DFT results

r²SCAN run on tetragonal Al3F11 in I41/amd, (114)-oriented surface (remark: may be polar) finished: surface energy = 0.96 J/m²
r²SCAN+rVV10 run on monoclinic K5SnO3 in C2/m finished: volume = 27.0 Å³ per atom
r²SCAN run on monoclinic Sc3SbS6 in C2/m finished: density = 3.27 g/cm³, energy above competing phases = 46 meV/atom, cohesive energy = 4.91 eV/atom
r²SCAN run on cubic Tl2Ir2O7 in Fd-3m, (331)-oriented surface finished: surface energy = 1.27 J/m²
HSE run on orthorhombic SrSi6N8 in Pmn21 finished: computed band gap = 3.15 eV; vs lab value: SrSi6N8 (Imm2): band gap 3.6 eV (powder, diffuse reflectance edge)
r²SCAN run on hexagonal Ta3B4As in P-6m2, (0001)-oriented surface (remark: on the Ta side of (0001), with the saddle 0.34 eV below the gas) finished: barrier to splitting gaseous H2O in r2SCAN = 0.00 eV
HSE run on orthorhombic AgGa11O17 in Cmcm finished: computed band gap = 3.55 eV
r²SCAN run on tetragonal Ca2Ge7O16 in P-4b2, neutral missing Ge atom, Ge-rich finished: formation energy = 7.80 eV
r²SCAN run on Cs2BaSrBr6 in P21/c finished: density = 3.72 g/cm³, energy above competing phases = 23 meV/atom, cohesive energy = 3.62 eV/atom
r²SCAN run on orthorhombic ReCoB in Pnma, (011)-oriented surface, ISPIN = 1 finished: surface energy = 3.39 J/m²
r²SCAN run on cubic Pb3Sb3O11 in Pn-3 finished: computed least direct gap = 0.41 eV
r²SCAN run on monoclinic PaVO5 in P21/c finished: formation energy = -3.20 eV per atom
r²SCAN+U run on tetragonal Mo3O4 in I41/amd (remark: the magnetic order is undecided) finished: largest atomic moment = 2.32 μB, magnetisation = 0.00 T
r²SCAN run on orthorhombic CoNi2B in Pnma, (001)-oriented surface finished: work function = 4.89 eV
r²SCAN run on rhombohedral Al3(CN2)3N in R3, (10-11)-oriented surface (remark: may be polar) finished: surface energy = 0.72 J/m²
HSE06+TS (on r²SCAN+rVV10's structures) run on triclinic HgV2O6 in P-1, scheme: MBD-FI, parts: layers finished: exfoliation energy in HSE06+TS = 42.5 meV/Å²
r²SCAN+U run on monoclinic Co2Ga4O9 in C2/m finished: shear modulus = 89 GPa
r²SCAN run on monoclinic K2Hf9N12 in C2/m finished: bulk modulus = 132 GPa
r²SCAN+rVV10 run on monoclinic Mg5Zn7O12 in Pm finished: electrons' distance to the next band at their edge = 2.84 eV, holes' least distance to the next band, among the states near their edge = 0.00 eV, hole mass in the lightest direction = 3.55 mₑ, hole mass in the heaviest direction = 4.29 mₑ, distance from the holes' edge to the other spin's = 0.00 eV, holes' distance to the next band at their edge = 0.00 eV
r²SCAN run on AcNiRu in Imma, (011) surface finished: surface energy = 1.10 J/m²
r²SCAN run on Sc2Si3 in Cmcm, (010) surface finished: work function = 5.05 eV
HSE run on orthorhombic Na3Zn4InF12 in Pmc21 finished: computed least direct gap = 3.56 eV, computed band gap with spin-orbit coupling = 3.44 eV
DD-r²SCANH run on O3-NaScO2 in R-3m finished: excess of the least direct gap over the band gap by DD-r2SCANH = 0.74 eV
r²SCAN run on Tl3InTiGeO10 in Pmc21 (remark: no self-trapped carrier was found) finished: electron self-trapping energy = 0.00 eV